First-principles data

- TiNbSr₂O₆ (space group #123): GGA-PBEsol formation energy per atom -3.12 eV per atom
- cubic TiSrO₃, +2.25% axial strain in the [111] direction: GGA-PBE lattice parameter a 3.949 Å, volumetric mass density 4.951 g cm⁻³, mean distance to the closest neighbouring atom 2.133 Å, shortest O nearest-neighbour distance 1.974 Å, maximum first-shell bond length around oxygen 1.974 Å, mean strain normal to the load axis -0.508 % [experiment: unstrained TiSrO3 (Pm-3m): density = 5.11 g/cm³ (theoretical full density); unstrained TiSrO3 (cubic perovskite, Pm-3m): a = 3.905 Å (single crystal, XRD)]
- MnCrPGe (space group #8), -3% [100] uniaxial strain, lateral dimensions fixed: GGA-PBEsol (remark: doubtful) mean distance to the closest neighbouring atom 2.301 Å, shortest Mn nearest-neighbour distance 2.242 Å, maximum first-shell bond length around manganese 2.464 Å
- MgNaBO₃ (space group #15): r²SCAN lattice parameter a 4.987 Å, b-axis length 8.793 Å, cell length c 5.476 Å, volumetric mass density 2.987 g cm⁻³, mean distance to the closest neighbouring atom 1.678 Å, conventional unit cell angle β 100.7 deg [experiment: a = 5.013, b = 8.801, c = 5.528 Å (295 K, powder X-ray diffraction, on the paper's own axes)]
- AlGaSc₂O₆ (space group #187), +1.6% axial strain in the [0001] direction: GW (G0W0@PBEsol) theoretical minimum vertical band gap 5.212 eV
- Mg3ZnO4 (space group Pm-3m): PBE+D3 volume per atom 9.7 A^3/atom
- ScTa (space group P-3m1), on the lattice of TiTa: r²SCAN N(E) within ~0.2 eV of EF 0.975 states/eV per atom, mean magnitude of the group velocity on the Fermi surface 2.563 10⁵ m/s
- As (space group #221): r²SCAN volume per atom 19.8 A^3/atom [experiment: As (R-3m): volume = 21.33 Å³/atom (78 K, diffraction)]
- Zr₂PbBaO₆ (space group #25), -1.2% axial strain in the [100] direction: GGA-PBE strain energy per atom 1.444 meV atom⁻¹, uniaxial stress (tension positive) -2.500 GPa
- Pb₃Ge₇C₂ (space group #8): GGA-PBE volume per atom 23.7 A^3/atom
- CdSnSe2 (space group P4mm): rev-vdW-DF2 volume per atom 27.1 A^3/atom
- NbZrO₄ (space group #166): MACE-MPA-0 (machine-learned potential) formation energy per atom -2.93 eV per atom
- α-quartz BeF₂ (space group #152), +0.75% (0001) biaxial strain: GGA-PBEsol frequency of the lowest Γ-point optical mode (negative values denote imaginary frequencies) 85.91 cm^-1, average ε∞ 1.821, polarization-averaged long-wavelength refractive index 1.349, extraordinary minus ordinary refractive index 0.002 [experiment: unstrained BeF2 (amorphous, glass): refractive index = 1.27 (at 589 nm)]
- Ni₆LiP₄ (space group #187): SevenNet-0 (machine-learned potential) G_VRH 35.63 GPa, E_VRH 100.0 GPa, elastic tensor component C11 237.7 GPa, elastic tensor component C12 157.1 GPa, elastic tensor component C13 146.8 GPa, elastic tensor component C33 199.4 GPa
- Cd₃SeTe₂ (space group #44): PET-MAD-S 1.6 (machine-learned potential) (remark: without LO-TO splitting) top zone-centre optical mode 172 cm^-1
- ilmenite SnMgO₃: GLLB-SC theoretical minimum vertical band gap 5.473 eV
- La2ZnSiO6 (space group P4/mmm): GGA-PBEsol (remark: doubtful) hole eff. mass (directional harmonic avg.) 0.652 m_e
- Ni₂PAs (space group #187): GGA-PBEsol lattice parameter a 3.497 Å, cell length c 4.913 Å, volumetric mass density 7.127 g cm⁻³, mean distance to the closest neighbouring atom 2.352 Å, shortest Ni nearest-neighbour distance 2.341 Å, maximum first-shell bond length around nickel 2.542 Å
- AlInO₃ (space group #161), +1.5% axial strain in the [11̄00] direction: GGA-PBEsol average electron effective mass 0.28 m_e
- Pb₂Si₄C₃Ge₃ (space group #156): r2SCAN+rVV10 (remark: doubtful: it includes the strain energy of another functional's geometry) formation energy per atom 0.53 eV per atom
- BAl₇P₈ (space group #160): GGA-PBEsol volume per atom 19.4 A^3/atom
- HfSnCu₂O₄ (space group #8): vdW-DF-cx formation energy per atom -1.61 eV per atom
- Ru2P (space group Pnma), -1% biaxial strain in the (001) plane: r²SCAN theoretical E_gap 0.00 eV
- ZnMgO₂ (space group #123), (001) in-plane biaxial strain of +3%, no out-of-plane cell relaxation: vdW-DF-cx theoretical E_gap 1.27 eV [experiment: Mg0.5Zn0.5O (alloy): band gap = 4.5 eV (film)]